Computed values

Formula & Symmetry & Case & Functional & Remark & Result & experimental value \\
\hline
intermetallic ZrIrGa₅ & P4/mmm, #123 & - & LAK & - & calculated band gap 0.0 eV & - \\
Re₂S₂SeTe & - & sheet, with the lattice vectors of W₂S₂SeTe & HSEsol & doubtful: this k-mesh is coarse for a metal & work function 5.1 eV & - \\
Ge₂MgS₂Te & P3̄m1, #164 & - & DFT-HSE06 & - & calculated band gap 0.9 eV & - \\
NbMnPtAl & F-43m & - & DFT (LDA) & - & density of states within about 0.2 eV of the Fermi level 1.050 states/eV per atom; mean Fermi velocity 2.354 10⁵ m/s; largest spin moment on one atom 0.003 μB; spin polarisation near the Fermi level 24.42 % & - \\
LuAgMo₂O₈ (lutetium silver molybdenum oxide) & P3̄m1, #164 & at 5 GPa & DFT-HSE06 & - & calculated band gap 4.7 eV & LuAgMo2O8 (scheelite-type, I41/a) at ambient pressure: band gap 3.08 eV \\
CZTS (Cu₂ZnSnS₄) & P4̄2c, #112 & - & SOGGA11-X & - & calculated smallest direct gap 3.236 eV & - \\
Pb3CdS2Se2 & R-3m & - & DFT-r2SCAN & - & mean electron mass 0.26 electron masses & - \\
orthorhombic-I zirconia & - & (001) in-plane biaxial strain of +0.8% & TPSS & - & calculated smallest direct gap 3.983 eV & unstrained ZrO2 (monoclinic, P21/c): smallest direct gap 5.3 eV (electron energy loss spectroscopy) \\
NaHg₂GaS₄ (sodium mercury gallium sulfide) & C2, #5 & - & BEEF-vdW & doubtful: it includes the strain energy of another functional's geometry & energy relative to the I-42m order 18.81 meV/atom & - \\
ScLaSe₃ (scandium lanthanum selenide) & P2₁/m, #11 & - & DFT-r2SCAN & - & hole mass (harmonic mean over directions) 0.433 m_e; shear modulus (Hill average) 22.69 GPa; Young's modulus (Hill average) 58.97 GPa; Poisson's ratio (Hill average) 0.300; longitudinal speed of sound in a polycrystal 3.947 km/s & - \\
Mo₄ReS₉Te & Cm, #8 & (001) in-plane biaxial strain of -2.4% & rVV10 & - & calculated band gap 0.0 eV & - \\
InBN2 & P-3m1 & - & DFT-r2SCAN & doubtful: it relaxed to a cell whose proportions differ from the given one's by over 8%; without LO-TO splitting & top optical phonon 1606 cm⁻¹ & - \\